Computed values

- NaMgF3 (space group Pm-3m): HSE06 formation enthalpy -3.33 eV atom⁻¹ [measured: NaMgF3 (Pnma): formation enthalpy -1702 kJ/mol (powder, 298 K, precipitation calorimetry)]